First-principles data

rhombohedral NaRhSe2 in No. 160, Cl atom occupying a Se lattice site (site 1 of 2), 12.5% Cl
functional: r2SCAN
cell parameter a: 3.762 Å
relative variation of the volume per atom: -0.509 %

trigonal Zr6CuGa2 in No. 157, Cd atom occupying a Ga lattice site, 1 in 12
functional: r2SCAN
cell parameter a: 7.824 Å
c: 3.451 Å
doped-site bond distance d_avg, averaged over the 9 nearest neighbours: 3.016 Å
relative variation of the volume per atom: 0.580 %

Cs2KIrF6 in Fm-3m, Cd substituting for Ir, 1 in 4
functional: r2SCAN
cell parameter a: 9.197 Å
doped-site bond distance d_avg, averaged over the 6 nearest neighbours: 2.198 Å
relative variation of the volume per atom: 3.232 %

MgLa2Au3Ga4 in P-4m2
functional: r2SCAN
cell parameter a: 4.380 Å
c: 11.01 Å

Ga8PAs6Sb in Pm, Sn substituting for As (site 6 of 6), 1 in 12
functional: r2SCAN
cell parameter a: 7.055 Å
b lattice parameter: 4.014 Å
c: 13.47 Å
doped-site bond distance d_avg, averaged over the 4 nearest neighbours: 2.572 Å
relative variation of the volume per atom: 1.584 %

triclinic Cu8GaAl2 in No. 2, Ni atom occupying a Cu lattice site (site 3 of 4), 1 in 24
functional: r2SCAN
cell parameter a: 3.679 Å
b lattice parameter: 5.865 Å
c: 6.743 Å
doped-site bond distance d_avg, averaged over the 12 nearest neighbours: 2.569 Å
relative variation of the volume per atom: -0.437 %

tetragonal Y4ScSe4 in No. 87
functional: r2SCAN
cell parameter a: 8.830 Å
c: 5.715 Å

orthorhombic SrPtSn3 in No. 42
functional: PBEsol
cell parameter a: 6.846 Å
b lattice parameter: 6.815 Å
c: 11.05 Å
density ρ: 8.227 g/cm^3
nearest-neighbor distance averaged over all atoms: 2.806 Å
mean bond length at the Pt site for 5-fold coordination: 2.648 Å

tetragonal Ti5GeSb2 in No. 140
functional: r2SCAN
cell parameter a: 10.41 Å
c: 5.175 Å
density ρ: 6.573 g/cm^3
nearest-neighbor distance averaged over all atoms: 2.675 Å
shortest nearest-neighbor distance: 2.587 Å

tetragonal BaMgAgGe2 in No. 119, Zn atom occupying a Ge lattice site, 1 in 18
functional: r2SCAN
cell parameter a: 4.574 Å
c: 11.31 Å
doped-site bond distance d_avg, averaged over the 5 nearest neighbours: 2.717 Å
relative variation of the volume per atom: 0.142 %

hexagonal Co3AgCu3 in No. 186
functional: PBEsol
cell parameter a: 2.550 Å
c: 29.34 Å

monoclinic Pb2SeTe in No. 10, Sb atom occupying a Se lattice site (site 2 of 2), 1 in 6
functional: r2SCAN
cell parameter a: 7.778 Å
b lattice parameter: 4.478 Å
c: 11.10 Å
doped-site bond distance d_avg, averaged over the 6 nearest neighbours: 3.151 Å
relative variation of the volume per atom: 0.450 %

kesterite Cu2ZnGeTe4, Ti atom occupying a Cu lattice site (site 2 of 2), 1 in 8
functional: r2SCAN
cell parameter a: 6.079 Å
c: 12.09 Å
doped-site bond distance d_avg, averaged over the 4 nearest neighbours: 2.631 Å
relative variation of the volume per atom: 2.728 %

cubic Bi4Si3O12 in No. 220, H atom occupying an O lattice site, 1 in 24
functional: HSE06
cell parameter a: 10.43 Å
average distance from the dopant site to its nearest neighbor: 1.490 Å
relative variation of the volume per atom: 1.960 %

cubic AuIn2 in No. 225, Ru atom occupying an In lattice site, 12.5% Ru
functional: r2SCAN
cell parameter a: 6.484 Å
doped-site bond distance d_avg, averaged over the 4 nearest neighbours: 2.747 Å
relative variation of the volume per atom: -3.680 %

cubic YbPb3 in No. 221
functional: r2SCAN
cell parameter a: 4.868 Å
density ρ: 11.44 g/cm^3
nearest-neighbor distance averaged over all atoms: 3.442 Å
shortest nearest-neighbor distance: 3.442 Å
measured: a = 4.867 Å (diffraction)